Te (P3121): calculated and measured properties

C12
- measured: 8.45 GPa (single crystal)
- measured: 9 GPa (single crystal, 293 K, ultrasonic)
- calculated, PET-MAD-S 1.6+D3(BJ) (machine-learned potential): 11.72 GPa
- calculated, RPBE: 8.79 GPa
- calculated, PET-OMAD-S (machine-learned potential): 11.01 GPa
- calculated, DFT-LDA: 15.1 GPa
- calculated, r²SCAN: 5.39 GPa
- calculated, GGA-PBE: 18.4 GPa
- calculated, GGA-PBEsol: 12.93 GPa
- calculated, PET-MAD-S 1.6 (machine-learned potential): 8.96 GPa

Highest zone-center phonon (calculated without LO-TO splitting)
- measured: 142 cm⁻¹ (crystalline tellurium, Raman scattering)
- measured: 141.1 cm⁻¹ (hexagonal (trigonal) tellurium, Raman)
- measured: 140 cm⁻¹ (trigonal, 300 K, Raman scattering)
- measured: 141.2 cm⁻¹ (powder, Raman)
- calculated, optB88-vdW: 126.1 cm⁻¹
- calculated, GGA-PBEsol: 125.7 cm⁻¹
- calculated, PET-OMat-S (machine-learned potential): 133.3 cm⁻¹
- calculated, HSE: 157.4 cm⁻¹
- calculated, DFT-LDA: 124.2 cm⁻¹
- calculated, PET-MAD-S 1.6+D3(BJ) (machine-learned potential): 135.7 cm⁻¹
- calculated, PET-OMAD-S (machine-learned potential): 131.8 cm⁻¹
- calculated, RPBE: 123.2 cm⁻¹
- calculated, r²SCAN: 142.3 cm⁻¹
- calculated, rSCAN: 141.4 cm⁻¹

Lattice constant c
- measured: 5.93 Å (298 K)
- measured: 5.925 Å (diffraction)
- calculated, GGA-PBE: 5.894 Å
- calculated, rVV10: 6.025 Å
- calculated, r²SCAN: 5.911 Å
- calculated, HSE: 5.802 Å

C44
- measured: 31.8 GPa (single crystal)
- measured: 31 GPa
- measured: 31.4 GPa (trigonal, single crystal)
- calculated, PET-OMAD-S (machine-learned potential): 45.63 GPa
- calculated, PET-MAD-S 1.6 (machine-learned potential): 22.65 GPa
- calculated, RPBE: 25.02 GPa
- calculated, GGA-PBE: 55.83 GPa
- calculated, PET-MAD-S 1.6+D3(BJ) (machine-learned potential): 27.72 GPa
- calculated, DFT-LDA: 49.14 GPa
- calculated, r²SCAN: 23.91 GPa
- calculated, GGA-PBEsol: 45.53 GPa

Longitudinal speed of sound
- measured: 2610 m/s, or 2.61 km/s (hexagonal, 293 K)
- calculated, r²SCAN: 2.315 km/s
- calculated, PET-MAD-S 1.6+D3(BJ) (machine-learned potential): 2.407 km/s
- calculated, GGA-PBEsol: 3.191 km/s
- calculated, DFT-LDA: 3.336 km/s
- calculated, PET-OMAD-S (machine-learned potential): 3.207 km/s
- calculated, PET-MAD-S 1.6 (machine-learned potential): 2.216 km/s
- calculated, GGA-PBE: 3.623 km/s
- calculated, RPBE: 2.513 km/s

C33
- measured: 70.8 GPa (trigonal, single crystal, 298 K)
- measured: 72.2 GPa (trigonal, single crystal)
- measured: 71 GPa (single crystal)
- calculated, RPBE: 52.03 GPa
- calculated, PET-OMAD-S (machine-learned potential): 87.61 GPa
- calculated, PET-MAD-S 1.6 (machine-learned potential): 45.13 GPa
- calculated, GGA-PBEsol: 87.9 GPa
- calculated, PET-MAD-S 1.6+D3(BJ) (machine-learned potential): 48.33 GPa
- calculated, DFT-LDA: 89.36 GPa
- calculated, GGA-PBE: 94.64 GPa
- calculated, r²SCAN: 60.39 GPa